First-principles data

When cubic NiGeAs (space group F-43m) is calculated with LDA, the E_form is -0.18 eV per atom.

We ran rSCAN on γ-Si3N4 (space group Fd-3m) (remark: doubtful: it includes the strain energy of another functional's geometry) and found that its E_form is -1.18 eV per atom. In the lab, it shows a formation enthalpy of -776 kJ/mol (powder, oxide melt drop solution calorimetry).

We ran PET-OMAD-S+D3(BJ) (machine-learned potential) on orthorhombic Mg5SSe2Te2 (space group Imm2) and found that its E_form is -1.05 eV per atom.

We ran LDA on BaRuBi2 (space group I4/mmm) (remark: doubtful: it includes the strain energy of another functional's geometry) and found that its E_form is -0.28 eV per atom.

We ran r2SCAN on monoclinic GeSi13 (space group Cm) (remark: doubtful: it includes the strain energy of another functional's geometry) and found that its E_form is 0.00 eV per atom.

When orthorhombic TaW (space group Cmmm) is calculated with MS2, the E_form is -0.06 eV per atom.

When orthorhombic TiRu3Al6 (space group Amm2) is calculated with r2SCAN, the E_form is -0.61 eV per atom.

When Li2NbTaSe6 (space group R-3) is calculated with PET-OMAD-S (machine-learned potential), the E_form is -0.76 eV per atom.

When tetragonal In5Sc3N8 (space group P-4) is calculated with PBEsol, the E_form is -0.65 eV per atom.

When Cs3Bi (space group Fm-3m) is calculated with PET-OMat-S (machine-learned potential), the E_form is -0.32 eV per atom.

When LiSbTe2 (space group R-3m) is calculated with PET-OMAD-S (machine-learned potential), the E_form is -0.44 eV per atom.

When tetragonal LaPd2Si2 (space group I4/mmm) is calculated with PBEsol, the E_form is -0.99 eV per atom.